ScNiCu4 (space group F-43m) was studied in r2SCAN, where its formation energy equals -0.15 eV per atom.

Within r²SCAN+rVV10, ordered CsMg0.5Cd0.5Br3 (space group No. 166) is found to have a formation energy of -1.69 eV per atom.

intermetallic Hf5Sn2 (space group No. 63) was studied in r2SCAN, where its formation energy equals -0.29 eV per atom.

Cu3V2F12·12H2O (space group No. 2) was studied in r²SCAN+U, where its formation energy equals -1.57 eV per atom.

Within r2SCAN, KVO2(IO3)2·H2O (space group No. 19) is found to have a formation energy of -1.19 eV per atom.

Within r2SCAN, intermetallic NbW4Mo3 (space group No. 47) is found to have a formation energy of -0.03 eV per atom.

Na2NiV2O4F6·2H2O (space group No. 14) was studied in r²SCAN+U, where its formation energy equals -2.20 eV per atom.

Within r2SCAN, CsMoO2(NO3)3 (space group No. 5) is found to have a formation energy of -0.93 eV per atom.

BaSc(BO3)2 (space group C2/c) was studied in r2SCAN, where its formation energy equals -2.89 eV per atom.

Sc2MgGa (space group P4/mmm) was studied in r2SCAN, where its formation energy equals -0.36 eV per atom.

Within r²SCAN+U, Sr5Ca3Mn3Ti5O24 (space group P1) is found to have a formation energy of -3.10 eV per atom.

intermetallic Hf3NiZn2Al3 (space group No. 189) was studied in r2SCAN, where its formation energy equals -0.54 eV per atom.

Within r2SCAN, intermetallic Sc2MgAg3 (space group No. 164) is found to have a formation energy of -0.26 eV per atom.

Within r²SCAN+rVV10, TlCeH2Br8 (space group No. 2) is found to have a formation energy of -0.94 eV per atom.

Within r²SCAN+U+rVV10, K2NiBr2Cl2 (space group No. 69) is found to have a formation energy of -1.45 eV per atom.

Within r²SCAN+rVV10, cesium lanthanum uranium selenide (Cs4La3USe8) (space group No. 166) is found to have a formation energy of -1.98 eV per atom.

Within r²SCAN+U, BaCu2F6 (space group C2/m) is found to have a formation energy of -2.64 eV per atom.

rubidium nickel iridium chloride (RbNiIrCl6) (space group No. 149) was studied in r²SCAN+U+rVV10, where its formation energy equals -1.14 eV per atom.

Within r2SCAN, VPd2Pt5 (space group Pbam) is found to have a formation energy of -0.28 eV per atom.

intermetallic Pd5Au5Zn2 (space group No. 12) was studied in r2SCAN, where its formation energy equals -0.26 eV per atom.

Ba3(BH4)3(BO3) (space group Cmc21) was studied in r2SCAN, where its formation energy equals -1.11 eV per atom.

lanthanum zinc germanide (La2Zn5Ge3) (space group No. 72) was studied in r2SCAN, where its formation energy equals -0.54 eV per atom.

intermetallic LaFe2Ni3 (space group No. 191) was studied in r2SCAN, where its formation energy equals -0.13 eV per atom.

Bi2Te2Se (space group P21/m) was studied in r²SCAN+rVV10, where its formation energy equals -0.25 eV per atom. In the lab, Bi2Te2Se (R-3m) shows a formation enthalpy of -102 kJ/mol, or -0.211 eV per atom (at 298 K, by electromotive force measurements).